According to N12-SX, WMoS4 [P-6m2, no. 187] (+4.5% biaxial strain in the (0001) plane, other dimensions held) has a theoretical band gap Eg of 0.49 eV. In experiments on unstrained WMoS4 (alloy, P63/mmc), the band gap is 1.4 eV (photoluminescence at ambient conditions).
At the HSE12 level, Sn3S4Se2 [C2/m, no. 12] shows a theoretical band gap Eg of 1.85 eV.
According to HSE06, SrMg2Y [P4/mmm] has a theoretical band gap Eg of 0.00 eV.
At the PBEsol+DMFT level, Fe6BGe2 [P-62m, no. 189] shows a theoretical band gap Eg of 0.00 eV.
At the HISS level, CsRbSn2O3 [R-3m, no. 166] (-1.6% biaxial strain in the (10-10) plane) shows a theoretical band gap Eg of 1.91 eV.
According to DD-r2SCANH, GaAsO4 [I-4, no. 82] has a theoretical band gap Eg of 8.03 eV.
According to HSE06, Al5BN6 [P31m, no. 157] (+2% uniaxial strain along [0001]) has a theoretical band gap Eg of 5.97 eV.
At the HSE06 level, SrTiF6 [R-3m, no. 166] shows a theoretical band gap Eg of 6.58 eV.
According to optB86b-vdW, InTaO4 [C2/m, no. 12] has a theoretical band gap Eg of 3.50 eV.
According to HSE06, HfScPdAu3 [Imm2, no. 44] has a theoretical band gap Eg of 0.00 eV.
According to HSE06, Al6AsSb5 [P3m1, no. 156] has a theoretical band gap Eg of 1.11 eV.
At the BLYP level, Na2CdS2 [P3m1, no. 156] shows a theoretical band gap Eg of 1.08 eV.
According to HLE17, Rb2MgGeTe4 [I-42m, no. 121] has a theoretical band gap Eg of 1.29 eV.
At the AM05 level, In3AlAs4 [Amm2, no. 38] (remark: doubtful: the gap is so narrow that the bands may be crossed or inverted) shows a theoretical band gap Eg of 0.10 eV.
At the HISS level, ZrMoPt4 [Pmmm] shows a theoretical band gap Eg of 0.00 eV.
At the WC level, In7P4As2Sb [R3m] shows a theoretical band gap Eg of 0.00 eV.
At the HSE06 level, wurtzite BP [P63mc] (-2.4% uniaxial strain along [0001]) shows a theoretical band gap Eg of 1.85 eV. Experiment gives unstrained BP (zinc blende, F-43m) a band gap of 2.0 eV.
According to GGA-PBEsol, Ba6Bi2SbBr3 [C2/m, no. 12] has a theoretical band gap Eg of 0.72 eV.
At the HSE06 level, TiRuO3 [R-3, no. 148] shows a theoretical band gap Eg of 1.63 eV.
At the HSE06 level, Mg3Ag2Zn [Cmmm, no. 65] shows a theoretical band gap Eg of 0.00 eV.
According to TASK, Cs2TeO4 [I4/mmm, no. 139] has a theoretical band gap Eg of 1.94 eV.
According to r2SCAN+D3(BJ), KB3S5 [P1, no. 1] (-2.4% uniaxial strain along [010]) has a theoretical band gap Eg of 2.80 eV.
At the GGA-PBEsol level, In4BiSb3 [I4mm, no. 107] (at 2 GPa) shows a theoretical band gap Eg of 0.00 eV.
According to GGA-PBEsol, BiMoN3 [Pmc21, no. 26] has a theoretical band gap Eg of 0.75 eV.